Calculated properties

yttrium monophosphide [Fm-3m] by DFT (PBE) -> electronic density of states near the Fermi level (within about 0.2 eV) 0.104 states/eV per atom
C15 Pt2La by DFT (PBE) -> electronic density of states near the Fermi level (within about 0.2 eV) 0.375 states/eV per atom
Mo2CGe [P6_3/mmc], in the unit cell of Ti2CGe by DFT (PBEsol) -> electronic density of states near the Fermi level (within about 0.2 eV) 0.562 states/eV per atom
ZrRuNiSi2 [I-4m2] by LAK -> electronic density of states near the Fermi level (within about 0.2 eV) 0.420 states/eV per atom
δ′-niobium mononitride, biaxial ε_∥ = -1%, (0001) plane by DFT (PBE) -> electronic density of states near the Fermi level (within about 0.2 eV) 0.189 states/eV per atom, mean magnitude of the group velocity on the Fermi surface 4.628 10⁵ m/s, strain energy E_s 4.825 meV/atom, average in-plane stress (tensile positive) -7.364 GPa
hcp rhenium by revTPSS -> electronic density of states near the Fermi level (within about 0.2 eV) 0.826 states/eV per atom, mean magnitude of the group velocity on the Fermi surface 5.800 10⁵ m/s
LiIn2Ge [Fm-3m] by SCAN -> electronic density of states near the Fermi level (within about 0.2 eV) 0.515 states/eV per atom, mean magnitude of the group velocity on the Fermi surface 6.852 10⁵ m/s
titanium trialuminide [I4/mmm], in the unit cell of VAl3 by PW91 -> electronic density of states near the Fermi level (within about 0.2 eV) 0.429 states/eV per atom, mean magnitude of the group velocity on the Fermi surface 4.557 10⁵ m/s
TiTa2NbN4 [I-4m2], on the lattice of TiTa2NbC4 by r2SCAN+SOC -> electronic density of states near the Fermi level (within about 0.2 eV) 0.478 states/eV per atom
Heusler TiNi2Ga by DFT (LDA) -> electronic density of states near the Fermi level (within about 0.2 eV) 0.814 states/eV per atom, mean magnitude of the group velocity on the Fermi surface 2.788 10⁵ m/s, G_H 59.94 GPa, modulus of elasticity (Hill average) 163.9 GPa, second-order elastic constant C11 238.6 GPa, second-order elastic constant C12 188.7 GPa
Li2PtAl [F-43m] by rSCAN -> electronic density of states near the Fermi level (within about 0.2 eV) 0.327 states/eV per atom, mean magnitude of the group velocity on the Fermi surface 9.065 10⁵ m/s
alpha-thallium metal, at a pressure of 2 GPa by DFT (PBEsol) -> electronic density of states near the Fermi level (within about 0.2 eV) 0.391 states/eV per atom, mean magnitude of the group velocity on the Fermi surface 12.21 10⁵ m/s, G_H 7.43 GPa, modulus of elasticity (Hill average) 21.19 GPa, second-order elastic constant C11 52.12 GPa, second-order elastic constant C12 45.47 GPa; vs lab value: Tl (P63/mmc) at ambient pressure: shear modulus 2.7 GPa, Young's modulus 7.9 GPa (293 K, low reliability), C11 40.8 GPa (single crystal, 300 K, ultrasonic pulse-echo), C12 35.4 GPa (single crystal, 300 K)
rock-salt hafnium mononitride [Fm-3m] by DFT (PBE) -> electronic density of states near the Fermi level (within about 0.2 eV) 0.304 states/eV per atom, mean magnitude of the group velocity on the Fermi surface 10.80 10⁵ m/s
CsCl-type TiRu, at a pressure of 6 GPa by DFT (PBE) -> electronic density of states near the Fermi level (within about 0.2 eV) 0.268 states/eV per atom, mean magnitude of the group velocity on the Fermi surface 6.547 10⁵ m/s
C15 ZrMo2 by DFT (PBE) -> electronic density of states near the Fermi level (within about 0.2 eV) 0.561 states/eV per atom
Sb2AlP3 [I-4m2] by DFT (LDA) -> electronic density of states near the Fermi level (within about 0.2 eV) 0.269 states/eV per atom
NbIr3 [Pm-3m] by DFT (PBEsol) -> electronic density of states near the Fermi level (within about 0.2 eV) 0.389 states/eV per atom, mean magnitude of the group velocity on the Fermi surface 6.127 10⁵ m/s, G_H 221.8 GPa, modulus of elasticity (Hill average) 548.2 GPa, second-order elastic constant C11 566.6 GPa, second-order elastic constant C12 235.6 GPa
fcc calcium metal, at a pressure of 6 GPa by DFT (LDA) (remark: doubtful: the average over energy may be far from the value at the Fermi level itself, and can even change the other way) -> electronic density of states near the Fermi level (within about 0.2 eV) 0.835 states/eV per atom
delta-titanium dihydride [Fm-3m] by DFT (PBE) -> electronic density of states near the Fermi level (within about 0.2 eV) 0.582 states/eV per atom, mean magnitude of the group velocity on the Fermi surface 1.897 10⁵ m/s
AuAg2Pd [P-6m2], in the unit cell of AuAg2In by DFT (LDA) (remark: doubtful) -> electronic density of states near the Fermi level (within about 0.2 eV) 0.376 states/eV per atom, mean magnitude of the group velocity on the Fermi surface 8.819 10⁵ m/s
ditantalum silicide [I4/mcm] by LDA+SOC -> electronic density of states near the Fermi level (within about 0.2 eV) 0.453 states/eV per atom
beta-Sn [I41/amd], -1.6% biaxial strain in the (001) plane by DFT (LDA) -> electronic density of states near the Fermi level (within about 0.2 eV) 0.453 states/eV per atom, mean magnitude of the group velocity on the Fermi surface 12.91 10⁵ m/s
VMoC [R3m] by optB88-vdW -> electronic density of states near the Fermi level (within about 0.2 eV) 0.794 states/eV per atom, mean magnitude of the group velocity on the Fermi surface 3.613 10⁵ m/s
NbMoSi4 [Cmmm] by DFT (LDA) -> electronic density of states near the Fermi level (within about 0.2 eV) 0.289 states/eV per atom